compound  symmetry  system  method  result  expt.
Ag2Ga2GeO6  C2/m  -  HSE06 hybrid DFT  theoretical minimum direct band gap 2.517 eV  -
PbCd₃Se₃Te  Pmm2  -  B3LYP  theoretical minimum direct band gap 2.714 eV  -
EuMnSbF  Pmmn  under an applied pressure of 4.5 GPa  HSE06 hybrid DFT  theoretical minimum direct band gap 1.098 eV; maximum atom-resolved spin moment 6.690 Bohr magnetons  -
lithium hydrogen selenide  Cc  +1.6% strain applied along the [001] axis  MN15  theoretical minimum direct band gap 4.998 eV; axial stress under uniaxial loading (tensile positive) 0.389 GPa  -
CsScSe₂  C2/c  -  evGW@r²SCAN  theoretical minimum direct band gap 5.081 eV  -
CsRbLa2O4  P-6m2  -1.5% biaxial strain in the (0001) plane  r2SCAN meta-GGA  theoretical minimum direct band gap 3.562 eV  -
beryllium sulphide  P4₂/mnm  +1.5% (001) biaxial strain  DFT (PBEsol)  theoretical minimum direct band gap 3.838 eV  -
Lu₂BiPO₆  R3m  -  DSH  theoretical minimum direct band gap 5.276 eV  -
Sc2CS  R3m  -1% biaxial strain in the (0001) plane  HSE06 hybrid DFT  theoretical minimum direct band gap 1.321 eV  -
Ga2Ge2O7  C2/m  -  B3LYP+SOC  theoretical minimum direct band gap 4.833 eV  -
Ba₂HfZrO₆  Fm3̄m  under an applied pressure of 10 GPa  HSE06 hybrid DFT  theoretical minimum direct band gap 5.045 eV  -
Na₂ScInCl₆  R3  lattice fixed to that of Na₂ScInBr₆  HSE06 hybrid DFT  theoretical minimum direct band gap 4.499 eV  -
lithium peroxide  P6̄2m  +3% uniaxial deformation along [11̄00], cell otherwise fixed  r2SCAN meta-GGA  theoretical minimum direct band gap 3.445 eV  unstrained LiO (P63/mmc): optical gap 3.0 eV (powder, 295 K, UV/Vis diffuse reflectance)
Cd₃HgZn₂Te₆  Cm  +2% (100) biaxial strain  HISS  theoretical minimum direct band gap 1.590 eV; strain energy 4.154 meV/atom; half-trace of the in-plane stress tensor (compression negative) 1.007 GPa  -
SrCaBiBr  R3m  -  DSH  theoretical minimum direct band gap 1.288 eV  -
ScSeF  C2/m  lattice fixed to that of InSeF  DD-RSH-CAM  theoretical minimum direct band gap 4.464 eV  -